Calculated properties

B3 magnesium sulphide by rev-vdW-DF2 -> computed min. direct gap 3.36 eV
monoclinic Cs2SnP2Se6 [P21/c] by HSE06, corrected for spin-orbit coupling -> computed min. direct gap 2.81 eV; vs lab value: band gap = 2.06 eV (monoclinic)
pyrite-type manganese ditelluride [Pa-3] by B3LYP -> cell volume per atom 30.3 A^3/atom; vs lab value: volume = 27.89 Å³/atom (diffraction)
Ni3S2 [R32] by r2SCAN+D3 -> a 5.648 angstrom, unit cell dimension c 7.020 angstrom; vs lab value: a = 5.746, c = 7.134 Å (heazelwoodite, rhombohedral)
spinel zinc cobaltite by PET-OMAD, harmonic, on a structure that the potential relaxed and DFT didn't (remark: without LO-TO splitting) -> top zone-centre optical mode 704 cm⁻¹; vs lab value: ZnCo2O4 (Fd-3m): highest zone-centre phonon = 717.8 cm⁻¹ (film, resonance Raman)
wurtzite-stannite Cu2CdSiS4 by B3LYP -> computed min. direct gap 2.45 eV; vs lab value: band gap = 2.45 eV (orthorhombic)
orthorhombic CsDyCdSe3 [Cmcm] by vdW-DF3-opt2 -> a 4.234 angstrom, unit cell dimension b 15.769 angstrom, unit cell dimension c 11.020 angstrom; vs lab value: a = 4.242, b = 15.827, c = 11.083 Å (153 K, diffraction, on the paper's own axes)
HoPO4 [I41/amd] by BLYP -> shear modulus (isotropic average) 62.4 GPa, orientation-averaged Young's modulus 162 GPa, isotropic Poisson's ratio 0.295, C11 238 GPa, C12 25.0 GPa, C13 90.1 GPa; vs lab value: Young's modulus = 170 GPa (polycrystal, 98% dense), Poisson's ratio = 0.299 (polycrystal, 98% dense)
monoclinic zinc tungstate by vdW-DF-cx -> C33 285 GPa, C44 68.3 GPa, C66 30.1 GPa
calcite-type ferrous carbonate by r2SCAN+U, Reuss's bound at 300 K -> compression modulus 111 GPa; vs lab value: bulk modulus = 123.7 GPa (siderite, adiabatic)
orthorhombic perovskite terbium scandate by revPBE+D3 (remark: 4f levels left out) -> computed band gap 4.55 eV; vs lab value: TbScO3 (Pnma): optical gap = 5.61 eV (extrapolated as a direct edge, at an unstated temperature, by spectroscopic ellipsometry, on a film)
orthorhombic NaSc(SeO3)2 [Pnma] by LDA -> cell volume per atom 13.5 A^3/atom; vs lab value: volume = 14.24 Å³/atom (298 K, diffraction)
tetragonal BaMn2P2 [I4/mmm] by B3LYP -> a 4.140 angstrom, unit cell dimension c 13.446 angstrom; vs lab value: a = 4.037, c = 13.061 Å
face-centered cubic strontium by OFR2 -> vL 2.74 km s⁻¹, transverse sound velocity 1.44 km s⁻¹, characteristic Debye temperature Θ 123 K; vs lab value: longitudinal speed of sound = 2780 m/s (α (Cu type, fcc)), transverse speed of sound = 1520 m/s, Debye temperature = 148 K (fcc)
rutile ferrous fluoride by HSE06+D3 (remark: D3 may have made this false; in its own antiferromagnetic order) -> total magnetic moment per atom 0.00 μB per atom; vs lab value: FeF2 (amorphous): saturation moment per atom = 1.3 μB (film, approximate; saturated at high field, below 21 K, magnetization)
TmZn [Pm-3m] by B3LYP -> cell volume per atom 22.4 A^3/atom; vs lab value: volume = 21.70 Å³/atom (diffraction)
scheelite-type barium tungstate [I41/a] by optB88-vdW -> compression modulus 64 GPa; vs lab value: bulk modulus = 52 GPa (scheelite, 300 K, powder x-ray diffraction under pressure)
orthorhombic Cs2MgGe3Se8 [P212121] by vdW-DF-cx -> a 7.646 angstrom, unit cell dimension b 12.486 angstrom, unit cell dimension c 17.828 angstrom; vs lab value: a = 7.663, b = 12.724, c = 17.772 Å (293 K, diffraction, on the paper's own axes)
tetragonal Cs2Ag2TiS4 [P42/mcm] by optB88-vdW -> cell volume per atom 27.7 A^3/atom; vs lab value: volume = 27.35 Å³/atom (153 K, diffraction)
BiCu3O2(SeO3)2Cl [Pmmn] by r²SCAN -> total magnetic moment per atom 0.20 μB per atom
CaTa4O11 [P6322] by BLYP -> computed band gap 3.51 eV; vs lab value: band gap = 4.5 eV (optical transmission)
orthorhombic chromium(II) orthosilicate [Fddd] by BEEF-vdW -> cell volume per atom 11.4 A^3/atom; vs lab value: volume = 10.89 Å³/atom (diffraction)
Y2Fe14B [P42/mnm] by r2SCAN+rVV10 -> ΔEf -0.09 eV per atom
LiIO3 [P63] by HSE (remark: of the electrons alone, at long wavelengths) -> n 1.78, birefringence Δn 0.129; vs lab value: refractive index = 1.86 (single crystal), size of the birefringence = 0.15 (α, single crystal, approximate, no - ne)